MACE-MPA-0 (machine-learned potential) gives A-type Pr2O3 [P-3m1] a cell volume per atom of 16.1 Å³ per atom. In experiments on Pr2O3 (P321), the volume is 15.40 Å³/atom (diffraction).
PBE+D3(BJ) predicts that trigonal ZrTiS2Se2 [P3m1] (biaxial ε_∥ = -4.5%, (0001) plane) has a cell volume per atom of 19.7 Å³ per atom.
PET-OMat-S (machine-learned potential) predicts that cubic AgCuNiAl [F-43m] has a cell volume per atom of 13.5 Å³ per atom.
r²SCAN gives tetragonal Ba3HfNb2O9 [P4/mmm] a cell volume per atom of 14.0 Å³ per atom.
PET-OMat-S (machine-learned potential) gives cubic CuIn2 [Fm-3m] a cell volume per atom of 21.5 Å³ per atom.
RPBE predicts that zinc-blende TiC has a cell volume per atom of 13.5 Å³ per atom. When TiC (Fm-3m) is measured, the volume is 10.13 Å³/atom (diffraction).
GFN1-xTB (tight binding) gives rhombohedral ordered Si0.5Ge0.4Sn0.1 [R3m] a cell volume per atom of 23.7 Å³ per atom.
GGA-PBE predicts that rhombohedral Mg2CdZn5Se8 [R3m] has a cell volume per atom of 25.2 Å³ per atom.
GGA-PBE gives rock-salt InN [Fm-3m] a cell volume per atom of 13.0 Å³ per atom. In experiments on InN (P63mc), the volume is 15.39 Å³/atom (diffraction).
GGA-PBEsol predicts that monoclinic InGaO3 [Cm] (biaxial ε_∥ = +3.6%, (001) plane) has a cell volume per atom of 12.7 Å³ per atom. When unstrained InGaO3 (P63/mmc) is measured, the volume is 11.42 Å³/atom (diffraction).
optB88-vdW gives orthorhombic Ag3Cu2NiSn2 [Amm2] (biaxial ε_∥ = -2.25%, (010) plane) a cell volume per atom of 17.0 Å³ per atom.
PW91 predicts that CoAgZn2 [P4/mmm] (-1% biaxial strain in the (001) plane) has a cell volume per atom of 13.8 Å³ per atom.
WC gives trigonal Sn6O [P-31m] a cell volume per atom of 24.3 Å³ per atom.
GGA-PBEsol gives gamma-CuI a cell volume per atom of 26.2 Å³ per atom. Experimentally, CuI (F-43m) has a volume of 27.74 Å³/atom (diffraction).
rev-vdW-DF2 predicts that tetragonal MgSiF6 [P4/mmm] has a cell volume per atom of 13.4 Å³ per atom.
GGA-PBEsol predicts that rhombohedral BaNi2P2O8 [R-3] (biaxial ε_∥ = +1%, (10-10) plane) has a cell volume per atom of 11.9 Å³ per atom. As measured, unstrained BaNi2P2O8 (R-3) has a volume of 11.98 Å³/atom (173 K, diffraction).